Computed values

K₄CdP₂ (space group R-3m), -1.6% axial strain in the [11-20] direction by r2SCAN meta-GGA (remark: without LO-TO splitting) -> highest Γ-point phonon frequency 344 1/cm [lab value: unstrained K4CdP2 (R-3m): highest zone-centre phonon = 355 cm⁻¹ (powder, far-infrared absorption)]
GaAs (gallium(III) arsenide) by PET-OMAD-S (machine-learned potential) (remark: without LO-TO splitting) -> highest Γ-point phonon frequency 255 1/cm [lab value: highest zone-centre phonon = 268.2 cm⁻¹ (far-infrared ellipsometry)]
Pb₃ZnS₃Se (space group Pm) by PET-MAD-S 1.6+D3(BJ) (machine-learned potential) (remark: without LO-TO splitting) -> highest Γ-point phonon frequency 292 1/cm
lithium niobite (LiNbO₂), (0001) biaxial strain, ε = +1% by GGA-PBEsol (remark: without LO-TO splitting) -> highest Γ-point phonon frequency 691 1/cm